Simulation summary

At the LDA level, Y$_2$Sc$_2$InGaN$_6$ (space group C2, no. 5) shows a theoretical band gap of 1.01 eV. When bulk GaAs (F-43m) is measured, the band gap is 1.42 eV (300 K, bulk). According to PBE, WZ GaAs(10-10) (6.9 Å slab) has a theoretical band gap of 1.08 eV. At the revPBE+D3(BJ) level, La$_2$GaAlO$_6$(100) (space group I4/m, no. 87) (8.1 Å slab) shows a theoretical band gap of 3.32 eV. At the HSE06 level, the (11-20) surface of ZnHgSSe (space group P3m1) (8.3 Å film) shows a theoretical band gap of 2.24 eV. At the PBEsol level, TiTaCoAl$_3$(010) (space group Amm2, no. 38) (7.5 Å slab) shows a theoretical band gap of 0.00 eV. According to HSE03, Bi$_2$O$_2$S(100) (space group I4/mmm, no. 139) (5.7 Å slab) has a theoretical band gap of 0.00 eV. According to HSE06@PBE, ZnSeO$_4$ (space group P2/c, no. 13) has a theoretical band gap of 1.99 eV. At the r2SCAN level, the (010) surface of Sr3Fe2O5 (space group Immm) (5.7 Å film) shows a theoretical band gap of 0.00 eV. At the HSE06@PBE level, a two-dimensional crystal of Mo$_2$S$_3$Te shows a theoretical band gap of 1.97 eV. When WS2 (P63/mmc) is measured, the band gap is 1.35 eV (indirect, bulk). According to HSE06, tungstenite (WS$_2$) (space group P6$_3$/mmc, no. 194) has a theoretical band gap of 1.57 eV. At the LDA level, InAlAs$_2$ (space group P3m1, no. 156) shows a theoretical band gap of 0.32 eV. At the revPBE+D3(BJ) level, LaLuCO (space group R3m) shows a theoretical band gap of 0.00 eV. In the lab, bulk ZrTiO4 (alloy, Pbcn) shows a band gap of 3.65 eV (diffuse reflectance at room temperature). According to optB88-vdW, ZrTiO$_4$(100) (space group Pmn2$_1$, no. 31) (5.8 Å slab) has a theoretical band gap of 4.13 eV. At the HSE06@PBE level, Sr$_2$H$_2$BrCl (space group P4mm, no. 99) shows a theoretical band gap of 5.17 eV. At the PBEsol level, In$_9$AlGa$_2$N$_{12}$ (space group P31m, no. 157) (remark: doubtful: the gap is so narrow that the bands may be crossed or inverted) shows a theoretical band gap of 0.05 eV. Experiment gives bulk In2Ge2O7 (C2/m) a band gap of 4.43 eV. At the HSE06@PBE level, thortveitite-type In$_2$Ge$_2$O$_7$(110) (5.3 Å slab) shows a theoretical band gap of 3.22 eV. Measurements on LiInTe2 (chalcopyrite, I-42d) find a band gap of 1.46 eV. According to PBE, LiInTe$_2$ (space group P3m1, no. 156) has a theoretical band gap of 0.00 eV. At the r2SCAN level, LiAgBiNbO6 (space group R3) shows a theoretical band gap of 0.38 eV. Measurements on KCl (Fm-3m) find a band gap of 8.5 eV (rock-salt, approximate). At the rSCAN level, B1 KCl shows a theoretical band gap of 5.77 eV. At the r2SCAN level, Sr2Pb2ZrSnTi2O12 (space group I4mm) shows a theoretical band gap of 2.20 eV. Experimentally, ZrO2 (phase not stated) has a band gap of 5.8 eV. According to r2SCAN, cotunnite-type ZrO$_2$ has a theoretical band gap of 3.40 eV. As measured, bulk CdSnP2 (chalcopyrite, I-42d) has a band gap of 1.17 eV (direct, lowest interband transition A). At the PBEsol level, CdSnP$_2$(11-20) (space group R3m, no. 160) (8.3 Å slab) shows a theoretical band gap of 0.56 eV. When GeSe (Pnma) is measured, the band gap is 1.26 eV (nanostructure, 4 layers, diffuse reflectance). According to HSE06, a two-dimensional crystal of rhombohedral GeSe (2 ML) has a theoretical band gap of 1.42 eV. At the r²SCAN+D3(BJ) level, Ta$_2$NbWMo$_2$ (space group Cmm2, no. 35) shows a theoretical band gap of 0.00 eV. According to HSE06, Ge$_2$BiSbTe$_5$(010) (space group Cm, no. 8) (9.1 Å slab) has a theoretical band gap of 0.52 eV. According to PBEsol, TiMoAlC (space group P-3m1) has a theoretical band gap of 0.00 eV. Experiment gives Si (Fd-3m) a band gap of 1.17 eV (indirect). According to PBE, diamond cubic Si has a theoretical band gap of 0.58 eV. Experimentally, YScO3 (phase not stated) has a band gap of 5.8 eV (film, co-sputtered on Ge). At the LDA level, YScO$_3$ (space group Pnma, no. 62) shows a theoretical band gap of 4.41 eV. According to r²SCANh, HgSnCO(11-20) (space group R3m, no. 160) (7.2 Å slab) has a theoretical band gap of 1.39 eV. According to HSE06@PBE, Li$_2$TaNbO$_6$ (space group C2, no. 5) (remark: doubtful: the step to a band edge, which was taken from another method's bands, may not hold here) has a theoretical band gap of 5.78 eV. When bulk InP (F-43m) is measured, the band gap is 1.35 eV (300 K). At the PBE0@PBE level, zinc-blende InP(110) (6.3 Å slab) shows a theoretical band gap of 1.93 eV. According to PBEsol, a film, in (101) orientation, of GeO$_2$ (roughly 7 Å in thickness, outermost O sites occupied by S) has a theoretical band gap of 1.12 eV.